Simulation summary

ZrWSi4 (space group C2/m)
functional: PET-MAD-S 1.6 (machine-learned potential)
min. optical phonon freq. at Γ (imag. as negative): 175.9 1/cm

infinite-layer CaCuO2
functional: vdW-DF-cx
min. optical phonon freq. at Γ (imag. as negative): 115.6 1/cm

MgPbO2, 2D sheet
functional: DFT (LDA)
remark: doubtful
min. optical phonon freq. at Γ (imag. as negative): 186.4 1/cm

titanium nitride, under uniaxial strain of -3% in the [001] direction
functional: PET-OMat-S (machine-learned potential)
min. optical phonon freq. at Γ (imag. as negative): 469.1 1/cm

B2 CoFe (space group Pm-3m), -3% uniaxial strain along [110], other dimensions held
functional: DFT-PBE
min. optical phonon freq. at Γ (imag. as negative): 239.8 1/cm

PbSi5C6 (space group P31m)
functional: PET-OMat-S (machine-learned potential)
min. optical phonon freq. at Γ (imag. as negative): 163.3 1/cm

MgCdHgS3 (space group P3m1)
functional: DFT-PBEsol
min. optical phonon freq. at Γ (imag. as negative): 28.29 1/cm

Na6Te2O8FCl (space group Fm-3m)
functional: DFT-PBEsol
min. optical phonon freq. at Γ (imag. as negative): 64.82 1/cm

gallium nitride, uniaxial strain ∥ [1-100]: +2.4%, transverse dimensions constant
functional: GFN1-xTB (tight binding)
min. optical phonon freq. at Γ (imag. as negative): 96.72 1/cm

Co3Pt3Fe2 (space group R3m)
functional: EAM (force field)
min. optical phonon freq. at Γ (imag. as negative): 34.53 1/cm

Al5InN6 (space group P31m), +1.5% (0001) biaxial strain
functional: PET-OMAD-S (machine-learned potential)
min. optical phonon freq. at Γ (imag. as negative): 164.8 1/cm

HfZr (space group P-6m2)
functional: DFT-PBEsol
min. optical phonon freq. at Γ (imag. as negative): 78.18 1/cm

TiNiGeV (space group Pmn21)
functional: PET-OMat-S (machine-learned potential)
min. optical phonon freq. at Γ (imag. as negative): 65.51 1/cm

ordered GaP0.2As0.8 (space group I-4m2)
functional: GFN1-xTB (tight binding)
min. optical phonon freq. at Γ (imag. as negative): 51.51 1/cm

ScAlGaN3 (space group C2/c)
functional: DFT-PBE
min. optical phonon freq. at Γ (imag. as negative): 130.1 1/cm
direction-averaged optical dielectric constant: 7.934

ordered Cd0.5Hg0.5S0.5Se0.5 (space group P3m1), under uniaxial strain of +0.8% in the [0001] direction
functional: Stillinger-Weber (force field)
min. optical phonon freq. at Γ (imag. as negative): 64.63 1/cm

ordered Ge0.75Si0.25 (space group P3m1), under uniaxial strain of -1% in the [0001] direction
functional: PET-MAD-S 1.6 (machine-learned potential)
min. optical phonon freq. at Γ (imag. as negative): 71.13 1/cm

CaFCl (space group F-43m), lattice fixed to that of PbFCl
functional: DFT (LDA)
min. optical phonon freq. at Γ (imag. as negative): -59.71 1/cm
direction-averaged optical dielectric constant: 2.681
zero-frequency electronic refractive index (directional average): 1.637
birefringence (n_e − n_o): 0.000
experiment: unstrained CaFCl (phase not stated): refractive index = 1.668 (at 589 nm, middle principal value)

LiGaAsCl (space group I212121), -1% (010) biaxial strain
functional: PET-MAD-S 1.6+D3(BJ) (machine-learned potential)
min. optical phonon freq. at Γ (imag. as negative): 84.79 1/cm

YIn2AlN4 (space group I-4m2)
functional: PET-OMAD-S (machine-learned potential)
min. optical phonon freq. at Γ (imag. as negative): -235.2 1/cm

Ga5AlP6 (space group C222), +1.2% (001) biaxial strain
functional: DFT-r2SCAN
min. optical phonon freq. at Γ (imag. as negative): 103.3 1/cm
direction-averaged optical dielectric constant: 9.081
zero-frequency electronic refractive index (directional average): 3.014

alpha-quartz SiO2 (space group P3221), +2% biaxial strain in the (0001) plane
functional: DFT-PBEsol
min. optical phonon freq. at Γ (imag. as negative): 107.8 1/cm
direction-averaged optical dielectric constant: 2.430
experiment: unstrained SiO2 (α-quartz, P3121): electronic permittivity = 2.4

B2NP (space group Cmm2)
functional: PBE+D3(BJ)
min. optical phonon freq. at Γ (imag. as negative): 65.86 1/cm

Zr2CN (space group P4/mmm), under uniaxial strain of +2.25% in the [100] direction
functional: DFT-r2SCAN
min. optical phonon freq. at Γ (imag. as negative): 207.8 1/cm

zinc-blende iron mononitride (space group F-43m), +1.5% biaxial strain in (001), no Poisson relaxation
functional: PET-OMat-S (machine-learned potential)
min. optical phonon freq. at Γ (imag. as negative): 577.9 1/cm

ordered Ga0.25Al0.75P (space group Cm), lattice fixed to that of GaAl3As4
functional: DFT-PBEsol
min. optical phonon freq. at Γ (imag. as negative): 100.5 1/cm
direction-averaged optical dielectric constant: 9.395
zero-frequency electronic refractive index (directional average): 3.065

Pt2Mo-type VNi2, under uniaxial strain of -2% in the [100] direction
functional: PET-OMAD-S (machine-learned potential)
min. optical phonon freq. at Γ (imag. as negative): 185.1 1/cm

WCrB8 (space group C2/m)
functional: MACE-MPA-0 (machine-learned potential)
min. optical phonon freq. at Γ (imag. as negative): 150.8 1/cm

zinc-blende silicon carbide, uniaxial strain ∥ [001]: -1.5%, transverse dimensions constant
functional: non-SCC DFTB (tight binding)
min. optical phonon freq. at Γ (imag. as negative): 802.5 1/cm

CuSbPCl (space group P3m1)
functional: MACE-MPA-0+D3(BJ) (machine-learned potential)
min. optical phonon freq. at Γ (imag. as negative): 44.94 1/cm

ordered Hg0.25Zn0.75S0.5Se0.5 (space group P3m1)
functional: MACE-MPA-0 (machine-learned potential)
min. optical phonon freq. at Γ (imag. as negative): 31.44 1/cm

perovskite KMgF3 (space group Pm-3m), +3% uniaxial strain along [110]
functional: DFT-PBEsol
min. optical phonon freq. at Γ (imag. as negative): 126.1 1/cm
direction-averaged optical dielectric constant: 2.090
zero-frequency electronic refractive index (directional average): 1.446
experiment: unstrained KMgF3 (Pm-3m): electronic permittivity = 1.85 (single crystal, infrared reflectivity at room temperature), refractive index = 1.404 (powder, at 589 nm, grain immersion)